crystal, space group, system, expt., theory, remark, result
GdDyC₄, "Cmmm, No. 65", -, -, PBEsol, 4f moments left out, total magnetic moment per atom 0.00 μ_B/atom
olivine-type LiCdAsO₄, -, -, -, r2SCAN+rVV10, -, V/N 12.3 Å³ per atom
CaZn₂In, "P6₃/mmc, No. 194", -, -, r²SCAN, -, crystal density 5.51 g cm⁻³; decomposition energy (negative if stable) 214 meV per atom; cohesive energy of the solid 2.04 eV atom⁻¹; electronic density of states at the Fermi level N(E_F) 0.26 per eV per atom
LaAu, "Pnma, No. 62", "neutral vacant La site, in the lanthanum-rich limit", -, r²SCAN, -, formation enthalpy 2.57 eV
Sr₂Ca₂Bi₂S, "I4/mmm, No. 139", -, -, evGW0, -, theoretical band gap E_g 1.72 eV
chalcopyrite BeSiAs2, I-42d, -, -, "RPA on RPBE's orbitals, for r2SCAN's lowest face", -, E_surf (RPA) 1.18 J/m^2
MnAs2O6, P-31m, -, -, HSE06, -, theoretical band gap E_g 3.65 eV
(331) magnesium telluride surface, "F4̄3m, No. 216", -, -, r²SCAN, may be polar, surface energy 0.56 J/m^2
tetragonal double perovskite strontium zinc tungstate, -, -, Sr2ZnWO6 (Fm-3m): volume = 12.59 Å³/atom (diffraction), HSE06, -, V/N 12.5 Å³ per atom
RhGa₁₅Ge₄Sb₈Te₄, "Cm, No. 8", -, -, r2SCAN+rVV10, -, formation energy -0.18 eV atom⁻¹
Sc₅Al₂Ge₂, "Pnma, No. 62", non-spin-polarized, -, r2SCAN+rVV10, -, formation energy -0.64 eV atom⁻¹
CaTh₃As₄, "Pm3̄m, No. 221", -, -, r²SCAN, -, crystal density 7.93 g cm⁻³; decomposition energy (negative if stable) -10 meV per atom; cohesive energy of the solid 5.54 eV atom⁻¹; electronic density of states at the Fermi level N(E_F) 0.32 per eV per atom
Co₂Pd₃, "R3̄m, No. 166", -, -, r²SCAN, -, V/N 13.5 Å³ per atom
pyrochlore yttrium hafnate, "Fd3̄m, No. 227", -, -, r2SCAN+rVV10, -, K_0 186 GPa
Cd2OSe, I-42d, -, -, "the study of doping limits (r2SCAN, against HSE06's band edges)", -, n-type pinning energy below the CBM -1.77 eV; E_pin(p-type) − E_VBM 0.23 eV
(112̄3) Pr₃HoO₆ surface, "R3̄, No. 148", -, -, r²SCAN, -, surface energy 1.20 J/m^2
Cd₁₁Zn₄TaTe₁₆, "Cm, No. 8", -, -, r2SCAN+rVV10, -, formation energy -0.41 eV atom⁻¹
Ba₃Ni₂O₆, "I4/mmm, No. 139", -, -, r²SCAN, the magnetic order is undecided, total magnetic moment per atom 0.00 μ_B/atom
BaZnF4, Cmc21, -, -, r2SCAN+rVV10, -, formation energy -3.45 eV atom⁻¹
Sc₂Ti₃O₉, "C2/m, No. 12", "gap: HSE06, wavelength: 589, thickness: 500", -, "r2SCAN+rVV10 with independent particles and HSE06's gap, where absorption reaches 1 per μm", "by direct transitions alone, 0.70 eV above the indirect gap", threshold energy hν for an absorption coefficient of 1 per micron 3.70 eV
UZrN₂, "R3̄m, No. 166", -, -, r2SCAN+rVV10, -, total magnetic moment per atom 0.53 μ_B/atom
Ca₃Ni₂As₃, "Cmcm, No. 63", -, -, r²SCAN, -, V/N 19.7 Å³ per atom
Sr₄ZnSi₃, "Pmm2, No. 25", -, -, r²SCAN, -, mean formation energy of a set of vacancies 1.24 eV
Heusler LiNi₂Ge, -, -, -, r²SCAN, -, "spin polarization of the current (negative for minority spin) 0.00 %; minimum plasma frequency over all directions 6.52 eV; highest Drude plasma frequency along any direction 6.52 eV; ρλ product 6.7 10⁻¹⁶ Ω m²; resistivity × electron MFP, best axis 6.7 10⁻¹⁶ Ω m²; resistivity times electron mean free path along the axis where the product is largest 6.7 10⁻¹⁶ Ω m²"
Tb3Cu20Sb11, F-43m, -, -, r²SCAN, -, shear modulus μ 28 GPa; Young's modulus (Y) 77 GPa
Cs₂SeS, "P2₁/c, No. 14", -, -, r2SCAN+rVV10, -, shear modulus μ 6 GPa; Young's modulus (Y) 15 GPa
(010) CaNb₂O₄ surface, "Pbcm, No. 57", -, -, r²SCAN, -, surface energy 1.36 J/m^2
delta-Ni₂Al₃, -, -, -, r²SCAN, -, 300 K resistivity of 8-nm-wide square nanowires calculated with the r²SCAN functional 17.8 μΩ cm
(011̄8) Li₂AgGa₂ surface, "R3̄m, No. 166", -, -, r²SCAN, -, work function 3.62 eV
B2 nickel monosilicide, "Pm3̄m, No. 221", -, NiSi (Pnma): Young's modulus = 132 GPa (average for polycrystalline thin film), r²SCAN, -, shear modulus μ 28 GPa; Young's modulus (Y) 79 GPa
(011) orthorhombic tin monoselenide surface, "Pnma, No. 62", -, -, r2SCAN+rVV10, -, surface energy 0.38 J/m^2
InGaS₃, "Cmc2₁, No. 36", element: S, -, r²SCAN, -, surface sulfur vacancy formation energy 2.45 eV